Calculations on GeSi2 (#164) (-1.2% equibiaxial strain in (0001)) with r²SCAN0 yield a calculated smallest valence-to-conduction band gap at the same k-point of 2.265 eV.

With HSE06@PBE, we obtain for Rb2AgBiBr6 (#225) (under uniaxial strain of -1% in the [111] direction) a calculated smallest valence-to-conduction band gap at the same k-point of 3.229 eV.

Calculations on ZrTi3V8N4 (I4mm) with GFN1-xTB (tight binding) yield a V/N of 11.0 Å^3/atom.

With MACE-MPA-0 (machine-learned potential), we obtain for HfTi2PdNi3Sb4 (#6) a formation energy from the elements of -0.48 eV per atom.

With MACE-MPA-0 (machine-learned potential), we obtain for Zr2Pt6B (Fm-3m) a formation energy from the elements of -0.76 eV per atom.

With DFT (LDA), we obtain for ordered Sc0.5Ga0.25Al0.25N (#99) (remark: doubtful: it includes the strain energy of another functional's geometry) a formation energy from the elements of -1.57 eV per atom.

Calculations on ordered MnPt5As0.5P0.5 (#139) (AFM, alternating (101) planes) with HISS yield a D(E) averaged from about 0.4 eV below to about 0.4 eV above EF of 0.297 states/eV per atom, a maximum site-projected spin moment of 4.569 Bohr magnetons and a total energy relative to the ferromagnetically initialized calculation of 42.40 meV per Mn atom.

Calculations on RbTiSe2 (#15) with PET-OMat-S (machine-learned potential) yield a Voigt–Reuss–Hill shear modulus of 5.56 GPa, a Hill Young's modulus EH of 14.52 GPa, a Hill-averaged Poisson ratio of 0.305, an isotropic aggregate VP of 2.379 km/s, an isotropic aggregate VS of 1.259 km/s and an elastic-constant Debye temperature TD of 128.8 K.

With DFT-r2SCAN, we obtain for Y2O2Te (#139) (remark: without LO-TO splitting) a highest Γ-point phonon frequency of 516 cm⁻¹.

Calculations on Rb2AgYF6 (#225) with DFT-PBEsol yield a formation energy from the elements of -2.92 eV per atom.

With rev-vdW-DF2, we obtain for InGa5Te3Se3 (#8) (-0.5% equibiaxial strain in (001)) a hole eff. mass (directional harmonic avg.) of 0.271 m_e.

Calculations on NiAlGe (#216) with MACE-MPA-0 (machine-learned potential) yield a Voigt–Reuss–Hill shear modulus of 48.10 GPa, a Hill Young's modulus EH of 127.0 GPa, a second-order elastic constant C11 of 164.3 GPa, a second-order elastic constant C12 of 94.65 GPa, a second-order elastic constant C44 of 59.71 GPa and a Hill-averaged Poisson ratio of 0.320.

With DFT-PBEsol, we obtain for Ir5Ga3 (#65) (in the Co5Ga3 lattice) a D(E) averaged from about 0.2 eV below to about 0.2 eV above EF of 0.450 states/eV per atom.

With GW (G0W0 from r²SCAN), we obtain for Cs2SnF6 (Fm-3m) a calculated band gap of 10.14 eV.

Calculations on Lu2Br5 (#11) (under uniaxial strain of +1.5% in the [010] direction) with HISS (remark: doubtful: the average over energy may be far from the value at the Fermi level itself, and can even change the other way) yield a D(E) averaged from about 0.4 eV below to about 0.4 eV above EF of 0.353 states/eV per atom.

With DFT-PBEsol, we obtain for Ni2Ge3Si (Aem2) (at 3 GPa) a V/N of 13.9 Å^3/atom.

Calculations on ordered Mg0.25Cd0.75Se (#115) with DFT-r2SCAN yield a V/N of 28.2 Å^3/atom.

With DFT-PBEsol, we obtain for bcc Tl a second-order elastic constant C44 of 12.99 GPa and a Hill-averaged Poisson ratio of 0.404. As measured, it has a C44 of 12 GPa (at 523 K, by inelastic neutron scattering). As measured, Tl (hcp, P63/mmc) has a Poisson's ratio of 0.46.

Calculations on C12H8Br2AgN4 (#2) with rVV10 (remark: doubtful: a missing or small moment may come from starting with too little spin, or none) yield a calculated band gap of 0.00 eV.

Calculations on Cu2MnTiS4 (Fmm2) with HISS yield a maximum site-projected spin moment of 4.515 Bohr magnetons.

With DFT-r2SCAN, we obtain for Ag3InAl2Se6 (#82) (at 2 gigapascals) a hole eff. mass (directional harmonic avg.) of 0.438 m_e.

Calculations on Li2CdGeS3Se (#8) with PET-OMat-S (machine-learned potential) yield a V/N of 22.5 Å^3/atom.

Calculations on Ba6HfZr3O14 (Amm2) with WC (remark: doubtful: it includes the strain energy of another functional's geometry) yield a formation energy from the elements of -3.44 eV per atom.

With SevenNet-l3i5 (machine-learned potential), we obtain for ordered Cd0.875Hg0.125S0.875Se0.125 (#160) a V/N of 26.8 Å^3/atom.